orthorhombic Be2 Mg1 S3 [Cmc21] by hybrid DFT (HSE06) => calculated band gap 5.06 eV
hexagonal N2 Ta1 Ti1(10-11) slab [P63/mmc] by DFT (r2SCAN) => workfunction 3.43 eV
YNi2 [P6/mmm] by DFT (r2SCAN) => atomic volume 17.1 Å^3/atom; vs experimental value: YNi2 (Fd-3m): volume = 15.26 Å³/atom (diffraction)
tetragonal Ca1 Si1 Sr1 [P4/nmm] by r2SCAN+rVV10 => theoretical density 2.79 g/cm^3, energy above the lowest-energy combination of other phases 55 meV atom⁻¹, cohesive energy 3.50 eV per atom